Computed values

Formula, Space group, System, observed, Theory, Remark, Result
PbGe5C2, P3m1, at p = 16 GPa, -, GGA-PBEsol, "doubtful: the k-mesh, or the interpolation on it, may be too coarse", density of states within about 0.2 eV of the Fermi level 0.255 states/eV per atom
D019 MoCo3, -, -, -, GGA-PBE, -, density of states within about 0.2 eV of the Fermi level 0.750 states/eV per atom; spin polarisation near the Fermi level -9.26 %; largest spin moment on one atom 0.401 μB
Zr2CrB2, P4/mbm, "ε_biax = +3% in the (001) plane, all other strains zero", -, GGA-PBEsol, not the ground state, density of states within about 0.2 eV of the Fermi level 0.743 states/eV per atom; spin polarisation near the Fermi level -48.97 %; largest spin moment on one atom 1.187 μB
La3Tl, Pm-3m, -, -, vdW-DF-cx, -, density of states within about 0.2 eV of the Fermi level 1.427 states/eV per atom; mean Fermi velocity 2.771 10⁵ m/s
TiPtSe2Te2, -, "sheet, +4% uniaxial strain along a shortest lattice vector", -, WC, -, "density of states within about 0.2 eV of the Fermi level 0.260 states/eV per atom; energy relative to the unstrained cell 6.728 meV/atom; uniaxial stress, positive in tension 1.830 N/m"
AgBSi, P63/mmc, at p = 10 GPa, -, DFT-LDA, -, density of states within about 0.2 eV of the Fermi level 0.145 states/eV per atom
MnFeNi2, Pmmm, "ε_biax = +2% in the (100) plane, all other strains zero", -, RPBE, -, density of states within about 0.2 eV of the Fermi level 0.777 states/eV per atom; spin polarisation near the Fermi level -51.81 %; largest spin moment on one atom 3.351 μB
RuIrSi4, R-3m, -, -, PW91, -, density of states within about 0.2 eV of the Fermi level 0.542 states/eV per atom
zinc blende FeN, F-43m, "ε_biax = +1.5% in the (001) plane, all other strains zero", -, AM05, -, density of states within about 0.2 eV of the Fermi level 0.703 states/eV per atom; mean Fermi velocity 3.476 10⁵ m/s
BaPbRu2O6, Imm2, -, -, r²SCAN, -, density of states within about 0.2 eV of the Fermi level 0.224 states/eV per atom; spin polarisation near the Fermi level -91.38 %; largest spin moment on one atom 1.064 μB
CoRu, P21/m, on the lattice of CoFe, -, GGA-PBEsol, "doubtful: a control may not isolate what it is meant to, or may not be quite as described", density of states within about 0.2 eV of the Fermi level 1.038 states/eV per atom
AuAg2In2, Aea2, at p = 8 GPa, -, GGA-PBE, doubtful, density of states within about 0.2 eV of the Fermi level 0.367 states/eV per atom
Ga2AlSb3, C2/m, "+2% biaxial strain in the (001) plane, other dimensions held", -, GGA-PBEsol, -, "density of states within about 0.2 eV of the Fermi level 0.358 states/eV per atom; energy relative to the unstrained cell 8.079 meV/atom; mean in-plane stress, positive in tension 2.796 GPa"
ZrTi3NbN5, I4mm, +1.2% biaxial strain in the (001) plane, -, GGA-PBEsol, -, "density of states within about 0.2 eV of the Fermi level 0.400 states/eV per atom; energy relative to the unstrained cell 6.055 meV/atom; mean in-plane stress, positive in tension 7.895 GPa"
ZrTiSi4, F222, +1.12% shear strain between [010] and [100], -, AM05, -, density of states within about 0.2 eV of the Fermi level 0.354 states/eV per atom; energy relative to the unstrained cell 0.651 meV/atom; shear stress 1.227 GPa
ordered W0.5Mo0.5, Cmmm, under biaxial strain of +0.8% in the (100) plane, -, DFT-LDA, -, "density of states within about 0.2 eV of the Fermi level 0.557 states/eV per atom; mean Fermi velocity 7.836 10⁵ m/s; energy relative to the unstrained cell 3.183 meV/atom; mean in-plane stress, positive in tension 4.569 GPa"
InN, P-6m2, starting from the WC-type structure, -, revPBE, -, density of states within about 0.2 eV of the Fermi level 0.165 states/eV per atom; mean Fermi velocity 3.939 10⁵ m/s
L10 FePt, -, -, "ordered moment = 2.8 μB (for Fe, by neutron diffraction, on a bulk sample)", GGA-PBEsol, -, density of states within about 0.2 eV of the Fermi level 0.637 states/eV per atom; mean Fermi velocity 5.112 10⁵ m/s; spin polarisation near the Fermi level -36.18 %; largest spin moment on one atom 2.819 μB; energy relative to the CsCl type structure -196.4 meV/atom
IrCu6Al, R-3m, -, -, GGA-PBE, -, density of states within about 0.2 eV of the Fermi level 0.503 states/eV per atom
ReRu3, P63/mmc, under biaxial strain of +0.75% in the (10-10) plane, -, GGA-PBE, -, density of states within about 0.2 eV of the Fermi level 0.692 states/eV per atom
rock salt ScN, Fm-3m, using the HfN cell parameters, -, DFT-LDA, -, density of states within about 0.2 eV of the Fermi level 0.030 states/eV per atom
ordered Si0.5Sn0.5, I-4m2, -, -, WC, -, density of states within about 0.2 eV of the Fermi level 0.414 states/eV per atom; mean Fermi velocity 12.21 10⁵ m/s
WS2, -, isolated sheet, -, r²SCAN, -, density of states within about 0.2 eV of the Fermi level 0.352 states/eV per atom; mean in-plane Young's modulus of the sheet 110.2 N/m
WZrS4, -, isolated sheet, -, DFT-LDA, -, density of states within about 0.2 eV of the Fermi level 0.611 states/eV per atom
4H-Ag, P63/mmc, P63/mmc starting geometry, -, revPBE, -, density of states within about 0.2 eV of the Fermi level 0.268 states/eV per atom; mean Fermi velocity 13.81 10⁵ m/s
ordered ReS1.5Se0.5, -, isolated sheet, -, r²SCAN, -, density of states within about 0.2 eV of the Fermi level 0.245 states/eV per atom
LaHf3Bi5, P-62m, at p = 1.5 GPa, -, RPBE, -, density of states within about 0.2 eV of the Fermi level 0.516 states/eV per atom
Li2Be2CTe, P4mm, at 10 GPa, -, PBEsol+D3, -, density of states within about 0.2 eV of the Fermi level 0.149 states/eV per atom
Cu2NI, C2, -, -, GGA-PBEsol, -, density of states within about 0.2 eV of the Fermi level 0.690 states/eV per atom; mean Fermi velocity 3.374 10⁵ m/s
Pb2HfNbO6, P4/mmm, at 5 GPa, -, DFT-LDA, -, density of states within about 0.2 eV of the Fermi level 0.370 states/eV per atom
AuCu2, P-3m1, "-3% [0001] uniaxial strain, lateral dimensions fixed", -, PW91+SOC, -, density of states within about 0.2 eV of the Fermi level 0.281 states/eV per atom; mean Fermi velocity 10.53 10⁵ m/s
Ge2VSbTe5, P3m1, under biaxial strain of -1.6% in the (0001) plane, -, DFT-LDA, -, density of states within about 0.2 eV of the Fermi level 0.467 states/eV per atom; spin polarisation near the Fermi level 91.75 %; largest spin moment on one atom 1.943 μB